- Pt5CoSb (P4/mmm): r2SCAN largest magnetic moment from the spin density integrated over an atomic sphere 2.39 μB
- Ce4N2S3 (C2/m): r2SCAN magnetic moment 0.43 μB/atom
- Sr2Au2Sb (C2/m): r²SCAN+rVV10 E_f -0.86 eV per atom
- PtIr2W2B5 (Imm2): r2SCAN Vzz at the W nucleus 11.2 ×10²¹ V/m², EFG asymmetry parameter η at the W site 0.30
- Pd2LaGe (Pnma): r2SCAN g(EF) 0.40 per eV per atom
- PaRb4F10 (C2/m): HSE06 highest F on-site moment magnitude within atom-centered spheres 0.48 μB
- Rb2UO2Cl4·2H2O (P-1): r2SCAN electronic band gap at the r2SCAN level without SOC 2.60 eV
- Al5Sc4Ca (P4/mmm): r2SCAN Sc 3d electron count per atom (filled states) 2.0, Sc 3d-band center vs. EF (occupied states) -1.86 eV, Al 3p electron count per atom (filled states) 2.5, Al 3p-band center vs. EF (occupied states) -2.48 eV
- Ga2Mn3Lu3Si (P-62m): r2SCAN cell volume per atom 18.8 Å³/atom; vs expt.: volume 18.78 Å³/atom (diffraction)
- Cs2SrSe2O6 (R-3m): r2SCAN Cs 5p electron count per atom (filled states) 6.0, occupied Cs 5p band centre relative to the VBM -6.77 eV, Se 4p electron count per atom (filled states) 2.2, occupied Se 4p band centre relative to the VBM -4.52 eV, O 2p electron count per atom (filled states) 5.0, occupied O 2p band centre relative to the VBM -2.16 eV
- CeYCu2Si2 (P-3m1): r2SCAN Ce local moment 0.93 μB
- Ta4SeS (P4mm): r²SCAN+rVV10 C11 277 GPa, C12 139 GPa, C13 33.2 GPa, C33 78.1 GPa, C44 39.9 GPa, C66 116 GPa
- YMnInTe3 (Cmcm): r²SCAN+rVV10 average electron effective mass 1.30 m0
- Co2Ni3Pt3 (Pmmm): r2SCAN DOS(EF) (with SOC) 0.86 per eV per atom, cohesive energy with SOC 4.90 eV per atom
- InZnBa2 (P4/mmm): r2SCAN resistivity–mean free path product along the worst axis 33.6 ×10⁻¹⁶ Ω m²
- InLa5Se8 (I-4): r²SCAN+rVV10 C11 115 GPa, C12 31.8 GPa, C13 36.0 GPa, C33 124 GPa, C44 27.2 GPa, C66 19.8 GPa